{"compound": "Rb2MgCl4", "space_group": "I4/mmm", "method": "HSE06", "calculated minimum direct band gap [eV]": 6.38, "bandgap calculated with spin–orbit coupling (SOC) [eV]": 6.15, "density [g/cc]": 2.72, "energy above the lowest-energy combination of other phases [meV/atom]": -3}
{"compound": "CdBi2O4", "space_group": "C2/m, monoclinic", "method": "HSE06", "calculated minimum direct band gap [eV]": 3.19}
{"compound": "Sn3HgAg7GdTe4Se8", "space_group": "P1, triclinic", "method": "HSE06", "calculated minimum direct band gap [eV]": 1.07}
{"compound": "ZnNdAsO", "space_group": "P63mc, hexagonal", "method": "HSE06", "remark": "4f levels left out", "calculated minimum direct band gap [eV]": 1.80, "bandgap calculated with spin–orbit coupling (SOC) [eV]": 1.71, "experimental value": "ZnNdAsO (P4/nmm): band gap = 1.9 eV (optical)"}
{"compound": "SrLi2Br4", "space_group": "C2/m, monoclinic", "method": "HSE06", "calculated minimum direct band gap [eV]": 5.80}
{"compound": "AlYCaSiO6", "space_group": "Pc, monoclinic", "method": "HSE06", "calculated minimum direct band gap [eV]": 7.12, "bandgap calculated with spin–orbit coupling (SOC) [eV]": 7.06}
{"compound": "MoV4TiO9", "space_group": "P-3, trigonal", "method": "HSE06", "calculated minimum direct band gap [eV]": 1.56, "density [g/cc]": 5.26, "energy above the lowest-energy combination of other phases [meV/atom]": 33}
{"compound": "PbSe", "space_group": "Cmcm", "method": "HSE06", "calculated minimum direct band gap [eV]": 1.29, "experimental value": "PbSe (rocksalt, Fm-3m): smallest direct gap = 0.29 eV (300 K)"}
{"compound": "CdGeN2", "space_group": "I-42d", "method": "r2SCAN+rVV10", "calculated minimum direct band gap [eV]": 1.23}
{"compound": "Hf2Nd2O7", "space_group": "Fd-3m, cubic", "method": "HSE06", "remark": "4f levels left out", "calculated minimum direct band gap [eV]": 5.52, "experimental value": "band gap = 5.0 eV (single crystal, ultraviolet absorption)"}
{"compound": "antifluorite Li2Te", "method": "HSE06", "calculated minimum direct band gap [eV]": 4.04}
{"compound": "LuSiO3", "space_group": "P41212, tetragonal", "method": "HSE06", "calculated minimum direct band gap [eV]": 5.67, "bandgap calculated with spin–orbit coupling (SOC) [eV]": 5.60}